VRuCoSi3 [Pmm2, #25] by DFT (PBEsol) => volume 14 Å³ per atom
InGa2Se3 [C2/m, #12] by optPBE-vdW => volume 28 Å³ per atom
ZrNbCAs [P-3m1, #164], P-3m1-ordered, unlike-pair fraction 10% by PET-MAD-S 1.6 (machine-learned potential) => volume 15 Å³ per atom
CH3SiNO [Pnma, #62], ε_biax = -2% in the (001) plane by rVV10 => volume 12 Å³ per atom
Ti5Al2C3 [R-3m], +2% biaxial strain in the (11-20) plane by DFT (r2SCAN) => volume 14 Å³ per atom
Na2TlPO4 [I-42m] by DFT (PBEsol) => volume 14 Å³ per atom
β′-MoO3 [P21/c], at 1.5 GPa by DFT (r2SCAN) => volume 13 Å³ per atom [lab value: MoO3 (P21/c) at ambient pressure: volume = 13.18 Å³/atom (diffraction)]
ZrV3Rh12 [Im-3m] by DFT (PBEsol) => volume 14 Å³ per atom
InGaAl3Sb5 [Cm, #8] by DFT (PBEsol) => volume 30 Å³ per atom
perovskite-type SmRh3B by DFT (PBEsol) => volume 15 Å³ per atom [lab value: volume = 14.76 Å³/atom (diffraction)]
CuO [P42/mmc], +1.5% biaxial strain in the (110) plane by PET-OMAD-S (machine-learned potential) => volume 11 Å³ per atom [lab value: unstrained CuO (C2/c): volume = 10.13 Å³/atom (diffraction)]
Sc5Co [C2/m, #12], ε_biax = +0.5% in the (001) plane by PET-OMat-S (machine-learned potential) => volume 22 Å³ per atom
V2CoNi2Si4 [P3m1] by hybrid DFT (HSE06) (remark: doubtful) => volume 13 Å³ per atom
PtSeO4 [Cmcm, #63] by DFT (PBEsol) => volume 12 Å³ per atom
Ni5CuGa4 [P4/mmm, #123], ε_biax = -1.6% in the (001) plane by DFT (PBEsol) => volume 12 Å³ per atom
GaVS4 [Pnc2, #30] by DFT (PBEsol) => volume 17 Å³ per atom
In2Ga2PSb3 [P3m1, #156], ε_biax = -2.4% in the (0001) plane by SevenNet-0 (machine-learned potential) => volume 30 Å³ per atom
Al4Zr3C6 [R-3m] by DFT (PBEsol) => volume 12 Å³ per atom [lab value: Al4Zr3C6 (R3m): volume = 11.97 Å³/atom (diffraction)]
Zr3Ni4Ge2Si2 [Immm], +3% biaxial strain in the (010) plane by PET-OMat-S (machine-learned potential) => volume 15 Å³ per atom
CdHg2Zn2Te5 [R3m, #160] by DFT (r2SCAN) => volume 33 Å³ per atom
KS8 [C2/m, #12], under 1.5 GPa pressure by PET-OMAD-S (machine-learned potential) => volume 24 Å³ per atom
LiO3 [Imm2, #44] by MS0 => volume 9 Å³ per atom [lab value: volume = 9.78 Å³/atom (diffraction)]
InB5P3Sb3 [P3m1] by PET-OMat-S (machine-learned potential) => volume 18 Å³ per atom
Cu2ZnGaTe4 [I-4, #82] by SevenNet-l3i5 (machine-learned potential) => volume 28 Å³ per atom
TaCuB [Cmcm, #63], under 8 GPa pressure by DFT (PBEsol) => volume 11 Å³ per atom
zircon-type ZrSiO4 by DFT (PBEsol) => volume 11 Å³ per atom [lab value: volume = 10.97 Å³/atom (diffraction)]
Mg2Hg2ZnTe5 [I-4m2, #119], ε_biax = +2% in the (001) plane by OFR2 => volume 33 Å³ per atom
FeMn3Ni3 [R3m], -1.6% uniaxial strain along [0001] by DFT (PBEsol) => volume 10 Å³ per atom
ErZrCo2 [Fm-3m, #225], ε_biax = +3% in the (110) plane by DFT (PBEsol) => volume 17 Å³ per atom
Co2Cu5Ni5 [C2/m], -0.75% biaxial strain in the (001) plane by EAM (force field) => volume 11 Å³ per atom
La2Bi2In2O [I4/mmm] by hybrid DFT (HSE06) => volume 30 Å³ per atom
Pb7S5Se2 [C2/m, #12] by DFT (PBEsol) => volume 26 Å³ per atom